rev-vdW-DF2 run on Ac2SiI2 (space group P-3m1, trigonal), (0001) biaxial strain, ε = -1% finished: calculated energy band gap = 0.2 eV
r2SCAN run on Si (space group I4/mmm) finished: calculated energy band gap = 0.0 eV; vs experiment: Si (phase not stated): band gap 1.12 eV (indirect, intrinsic)
HSE06 run on HgCd2Mg3Se6 (space group P3m1, trigonal), P = 4 GPa finished: calculated energy band gap = 1.8 eV
r2SCAN run on Ge2S3H2 (space group R-3, rhombohedral), (0001) biaxial strain, ε = -1.5% finished: calculated energy band gap = 2.8 eV
sX-LDA run on rocksalt baria finished: calculated energy band gap = 2.8 eV; vs experiment: band gap 4.0 eV (rocksalt)
PBEsol run on In2Cu2Au7 (space group Immm, orthorhombic), (001) biaxial strain, ε = -1.5% finished: calculated energy band gap = 0.0 eV
M06-SX run on Ga5InTe3Se3 (space group Cm, monoclinic), (001) biaxial strain, ε = +1% finished: calculated energy band gap = 1.8 eV
PBEsol+SOC run on MoGeO4 (space group P-421m) finished: calculated energy band gap = 0.0 eV
LDA run on Cu3BiS4 (space group I-42m) finished: calculated energy band gap = 0.0 eV
PBEsol run on ScAl4N5 (space group Imm2) finished: calculated energy band gap = 2.7 eV; vs experiment: Al0.8Sc0.2N (alloy, P63mc): band gap 5.0 eV (film, absorption edge from spectroscopic ellipsometry)
HISS run on Ni2Ce3B2N3 (space group I4/mmm, tetragonal), (001) biaxial strain, ε = -0.5% finished: calculated energy band gap = 0.0 eV
HSE06 run on SnAu3Pt4 (space group I4/mmm, tetragonal) finished: calculated energy band gap = 0.0 eV
HSE06 run on ordered Mg0.25Hg0.25Zn0.5Te0.25Se0.75 (space group Cm, monoclinic), Cm-type order, 50% pairs of dissimilar atoms finished: calculated energy band gap = 1.7 eV
HSE06 run on AuLaCa2Se4 (space group Cmmm, orthorhombic) finished: calculated energy band gap = 1.7 eV
rVV10 run on Ga4Mn (space group Im-3m, cubic), [110], [001] shear strain component = +4.5% (remark: not the ground state) finished: calculated energy band gap = 0.0 eV; vs experiment: unstrained Ga4Mn (Im-3m): band gap 0 eV (a metal, no gap)
GLLB-SC run on Te2SbAsCl2 (space group Cm, monoclinic), at the lattice parameters of Te2BiAsCl2 finished: calculated energy band gap = 1.2 eV
revTPSS run on GaAlCuCo2Ti (space group Pmm2, orthorhombic), Pmm2-type order, 0% pairs of dissimilar atoms finished: calculated energy band gap = 0.0 eV
HSE06@PBE run on SnAl2ZnN4 (space group Pm, monoclinic) finished: calculated energy band gap = 2.2 eV
r2SCAN run on Ti4CN3 (space group Cmmm, orthorhombic) finished: calculated energy band gap = 0.0 eV
v2-sregTM run on Sr4PBiS (space group I4mm, tetragonal), P = 1 GPa finished: calculated energy band gap = 0.8 eV
r²SCAN+D3(BJ) run on CBr4 (tetrabromomethane) (space group Cmc21, orthorhombic) finished: calculated energy band gap = 3.0 eV
B1WC run on NaKFrSb (space group P-3m1, trigonal) finished: calculated energy band gap = 1.0 eV
GW (G₀W₀@PBE) run on monoclinic HfO2 (space group P21/c), -0.75% biaxial strain in the (001) plane finished: calculated energy band gap = 5.7 eV; vs experiment: unstrained HfO2 (P21/c): band gap 5.9 eV
LDA run on CuRuTaMg (space group F-43m, cubic) finished: calculated energy band gap = 0.0 eV